Simulation summary

ordered Mg$_{0.2}$Cd$_{0.2}$Zn$_{0.6}$Te [R3m, rhombohedral] | DFT (LDA) | computed E$_{g}$^dir 0.872 eV
AuLi$_{4}$ [I4/mmm, tetragonal] | DFT-HSE06 | lowest zone-center optical phonon frequency (negative if imaginary) 137.4 cm^-1
FeSi-type RuSi [P213], +2.25% biaxial strain in the (001) plane | WC (remark: doubtful: the gap is so narrow that the bands may be crossed or inverted) | computed E$_{g}$^dir 0.281 eV [experimental value: unstrained RuSi (P213): band gap = 0.26 eV (electrical transport)]
CuSbS [Pmn2$_{1}$, orthorhombic] | GAM | electronic DOS in a window of about ±0.2 eV centered on the Fermi energy 0.325 states/eV per atom
Ge3S2BrCl [Cm] | DFT (LDA) (remark: doubtful: it includes the strain energy of another functional's geometry) | heat of formation -0.57 eV atom⁻¹
LiBSe2 [I-42d] | DFT-r2SCAN | V/N 17.8 Å3/atom
Cu$_{3}$In$_{2}$FeS$_{6}$ [C2, monoclinic] | DFT-HSE06 (remark: not the ground state; doubtful) | computed bandgap energy 0.87 eV
YAgIn$_{5}$ [P4/mmm, tetragonal] | optB88-vdW | V/N 25.2 Å3/atom
CsTlSnCl$_{5}$Br [Imm2, orthorhombic] | DFT-r2SCAN (remark: doubtful) | hole effective mass (harmonic mean over directions) 1.401 m0
AlHfZn [I4mm, tetragonal], at the lattice parameters of MgHfZn | DFT-r2SCAN | electronic DOS in a window of about ±0.2 eV centered on the Fermi energy 0.516 states/eV per atom | average Fermi velocity 5.450 10⁵ m/s | unscreened plasma energy averaged over polarisation directions 4.992 eV | intraband plasma frequency ω$_{p}$ (E ∥ ab) 5.212 eV | Drude plasma energy ħω_p along the c axis 4.519 eV | direction-averaged ρλ 12.21 10⁻¹⁶ Ω m²
ordered AlSiAs$_{0.75}$P$_{0.25}$ [Cm, monoclinic] | DFT-PBEsol (remark: doubtful) | electron band mass 0.33 m0
Hf$_{2}$GeN [P6$_{3}$/mmc, hexagonal], ε$_{biax}$ = +2.4% in the (0001) plane | DFT-PBEsol (remark: without LO-TO splitting) | highest Γ-point phonon frequency 517 cm^-1
Ta$_{2}$SiB [P6$_{3}$/mmc, hexagonal], at the lattice parameters of Ta$_{2}$GaB | N12 | electronic DOS in a window of about ±0.2 eV centered on the Fermi energy 0.357 states/eV per atom
Y$_{2}$Zr$_{2}$Ag [I4/mmm, tetragonal] | DFT-PBEsol | heat of formation -0.07 eV atom⁻¹
BaAg3Si [R3m] | DFT-r2SCAN | electronic DOS in a window of about ±0.2 eV centered on the Fermi energy 0.336 states/eV per atom
ordered CuIn$_{0.5}$Al$_{0.5}$O$_{2}$ [C2/m, monoclinic] | r2SCAN+rVV10 | electron band mass 0.55 m0
D022 TaPt$_{3}$ | DFT-PBEsol | elastic stiffness constant C$_{13}$ 233.3 GPa | elastic stiffness constant C$_{33}$ 419.5 GPa | elastic stiffness constant C$_{44}$ 157.2 GPa | Hill-averaged Poisson ratio 0.313 | polycrystalline longitudinal elastic wave velocity v$_{l}$ 4.728 km s⁻¹ | transverse sound velocity v$_{t}$ of the polycrystalline aggregate 2.466 km s⁻¹
ordered MgP$_{0.5}$As$_{1.5}$ [Cmc2$_{1}$, orthorhombic] | N12 | V/N 23.7 Å3/atom
ZrAgAl [P-6m2, hexagonal] | BLYP | electronic DOS in a window of about ±0.2 eV centered on the Fermi energy 0.741 states/eV per atom | average Fermi velocity 3.321 10⁵ m/s | Hill shear modulus 46.30 GPa | Young's modulus (Voigt–Reuss–Hill average) 119.7 GPa | elastic stiffness constant C$_{11}$ 165.9 GPa | elastic stiffness constant C$_{12}$ 66.54 GPa
Rh$_{2}$Ni$_{3}$ [Immm, orthorhombic], ε$_{biax}$ = -1% in the (100) plane | DFT (LDA) | electronic DOS in a window of about ±0.2 eV centered on the Fermi energy 2.040 states/eV per atom | maximum site-projected spin moment 0.000 μ_B
ordered Na$_{1.5}$Li$_{0.5}$Te [P-4m2, tetragonal] | DFT-PBEsol | elastic stiffness constant C$_{13}$ 14.05 GPa | elastic stiffness constant C$_{33}$ 36.69 GPa | elastic stiffness constant C$_{44}$ 10.44 GPa | Hill-averaged Poisson ratio 0.283 | polycrystalline longitudinal elastic wave velocity v$_{l}$ 3.425 km s⁻¹ | transverse sound velocity v$_{t}$ of the polycrystalline aggregate 1.883 km s⁻¹
B2NAs [P-4m2], +1.6% uniaxial strain along [001], other dimensions held | GFN1-xTB (tight binding) | energy relative to the unstrained structure 3.046 meV/atom | uniaxial normal stress (compression negative) 6.332 GPa
Hf4S5Te3 [Pm], +0.8% uniaxial strain along [100] | HISS+SOC (remark: doubtful) | computed E$_{g}$^dir 0.577 eV
Be2Cd2ZnHgS6 [Cm], +0.75% shear strain between [100] and [010] | DFT-PBEsol | energy relative to the unstrained structure 0.062 meV/atom | shear component of the stress tensor 0.132 GPa